{"compound": "rhombohedral PbAg2SeI2", "space_group": "R3m", "method": "r2SCAN", "V/N [Å³/atom]": 32.6}
{"compound": "K2Sn2O3", "space_group": "I213", "expt.": "K2Sn2O3 (R-3m): volume = 21.28 Å³/atom (diffraction)", "method": "r²SCAN+rVV10", "V/N [Å³/atom]": 20.2}
{"compound": "Tl3POS3", "space_group": "R3m", "method": "r²SCAN+rVV10", "V/N [Å³/atom]": 23.6}
{"compound": "trigonal Pd2ThLaP2", "space_group": "P-3m1", "method": "r2SCAN", "V/N [Å³/atom]": 20.8}
{"compound": "Cs4Cu3Cd5Sb15", "space_group": "R3", "method": "r²SCAN+rVV10", "V/N [Å³/atom]": 31.5}
{"compound": "triclinic Ga2PbSiS6", "space_group": "P1", "method": "r²SCAN+rVV10", "V/N [Å³/atom]": 23.0}
{"compound": "hexagonal RuScGe", "space_group": "P-62m", "method": "r2SCAN", "V/N [Å³/atom]": 16.1}
{"compound": "Zr2Te5S", "space_group": "Pm", "method": "r²SCAN+D4", "V/N [Å³/atom]": 29.3}
{"compound": "orthorhombic ZnPtLa4", "space_group": "Pmn21", "method": "r2SCAN", "V/N [Å³/atom]": 29.6}
{"compound": "monoclinic Nb2Te3", "space_group": "C2/m", "method": "r²SCAN+rVV10", "V/N [Å³/atom]": 24.8}
{"compound": "hexagonal Sn6Nb6Y", "space_group": "P6/mmm", "expt.": "volume = 20.92 Å³/atom (293 K, diffraction)", "method": "r2SCAN", "V/N [Å³/atom]": 21.4}
{"compound": "cubic Ba4NaB3N6", "space_group": "Im-3m", "expt.": "volume = 17.72 Å³/atom (diffraction)", "method": "r2SCAN", "V/N [Å³/atom]": 17.7}
{"compound": "triclinic KP8", "space_group": "P-1", "method": "r²SCAN+rVV10", "V/N [Å³/atom]": 26.6}
{"compound": "C15 Laves phase BaPd2", "space_group": "Fd-3m", "method": "r2SCAN", "V/N [Å³/atom]": 21.4}
{"compound": "tetragonal NbTi2H2", "space_group": "I4/mmm", "method": "r2SCAN", "V/N [Å³/atom]": 11.2}
{"compound": "hexagonal AlPtO2", "space_group": "P63/mmc", "method": "r2SCAN", "V/N [Å³/atom]": 10.4}
{"compound": "orthorhombic Al6Re", "space_group": "Cmcm", "method": "PBE", "V/N [Å³/atom]": 16.4}
{"compound": "monoclinic MgRb2GeSe4", "space_group": "C2", "method": "r²SCAN+rVV10", "V/N [Å³/atom]": 31.7}
{"compound": "rhombohedral CuRh3H2", "space_group": "R-3m", "method": "r2SCAN", "V/N [Å³/atom]": 9.7}
{"compound": "tetragonal Ti2BiTlO6", "space_group": "I4mm", "method": "r2SCAN", "V/N [Å³/atom]": 14.0}
{"compound": "rhombohedral RhLa2As", "space_group": "R-3m", "method": "r²SCAN+rVV10", "V/N [Å³/atom]": 27.4}
{"compound": "monoclinic MgI2O4F4", "space_group": "C2/m", "method": "r2SCAN", "V/N [Å³/atom]": 15.2}
{"compound": "cubic CdBi2S4", "space_group": "Fd-3m", "method": "PBEsol", "V/N [Å³/atom]": 26.4}
{"compound": "orthorhombic NiYGe2", "space_group": "Cmcm", "method": "r2SCAN", "V/N [Å³/atom]": 17.6}